Calculated properties

formula  space group  case  theory  volume [Å³/atom]  measured
Ac₄AsPH₄Br₂  No. 12  -  PET-MAD-S 1.6 (machine-learned potential)  22.7  -
SnSi₇  No. 115  +1.2% biaxial strain in the (001) plane  rSCAN  22.0  -
Cs₂Li₃I₅  No. 12  -  PET-MAD-S 1.6 (machine-learned potential)  38.9  -
PbO₂  No. 58  -  DFT (PBEsol)  14.2  PbO2 (P42/mnm): volume 13.88 Å³/atom (diffraction)
LiRh  P-6m2  -  MACE-MPA-0 (machine-learned potential)  13.4  -
Ti₂PtAl₃  No. 156  -  DFT (PBEsol)  16.0  -
HfNbTa₂Ge₂  No. 63  at 5 GPa  PET-MAD-S 1.6 (machine-learned potential)  17.1  -
Mo2IrSi3  P4/mmm  -  vdW-DF-cx  13.7  -
KLiCu2Br4  I222  +1% uniaxial strain along [010]  r2SCAN meta-GGA  28.0  -
Hg₄BeS₄Te  No. 44  -  PET-MAD-S 1.6 (machine-learned potential)  24.9  -
Rb₂CrF₄  No. 139  -  HSE06 hybrid DFT  18.2  -
Ba4H4ICl3  I4mm  -  r2SCAN meta-GGA  25.0  -
SrCaAl₂Si₂O₈F₂  No. 5  -  r2SCAN meta-GGA  11.1  -
Hf₂SnSiO₈  No. 35  -  revPBE0  11.2  -
AlGaTe₅  No. 82  -  rSCAN  32.9  -
baddeleyite-type HfO₂  -  -  r2SCAN meta-GGA  11.5  volume 11.53 Å³/atom (diffraction)
Zr₃Sc₃Ru₂Pd₄  No. 139  +1.6% biaxial strain in the (110) plane  DFT (PBEsol)  17.6  -
Zr₂Zn₂GaAl  No. 187  -  r2SCAN meta-GGA  17.2  -
tetragonal scheelite LuNbO₄  -  -  MACE-MPA-0+D3(BJ) (machine-learned potential)  11.9  -
Rb2YScS4  P-3m1  -  r2SCAN meta-GGA  25.9  -
SnPb₄SeTe₄  No. 12  -  r2SCAN meta-GGA  33.2  -
orthorhombic NiGe  Pnma  +0.8% biaxial strain in the (010) plane  r2SCAN+SOC  13.4  unstrained NiGe (Pnma): volume 13.40 Å³/atom (diffraction)
BaZnAsI  No. 166  -  r2SCAN+D3(BJ)  32.3  -
KInGe₂O₆  No. 15  -  HSE06 hybrid DFT  13.5  -